Computed values

Rb4ZrSe4 (rubidium zirconium selenide) in P-43m, (110)-plane biaxial strain: +2%
functional: GGA-PBE
mean electron effective mass: 0.46 m_e

zinc-blende GaAs, (001)-plane biaxial strain: +3%
functional: Tersoff (force field)
remark: without LO-TO splitting
highest zone-center phonon frequency: 335 cm-1
measured: unstrained GaAs (F-43m): highest zone-centre phonon = 269.1 cm⁻¹ (polycrystal, 295 K, micro-Raman)

ordered Mg0.5Hg0.25Zn0.25O in P4/mmm, (100)-plane biaxial strain: +0.5%
functional: GGA-PBEsol
density of states within about 0.2 eV of the Fermi level: 0.101 states/eV per atom
energy relative to the unstrained cell: 0.111 meV/atom
mean in-plane stress, positive in tension: 0.546 GPa

AlIn2As2Sb in Imm2, under +1.5% shear between [010] and [001]
functional: GGA-PBE
mean distance to the nearest neighbour: 2.628 Å
shortest distance from Al to its first shell of neighbours: 2.548 Å
longest distance from Al to its first shell of neighbours: 2.682 Å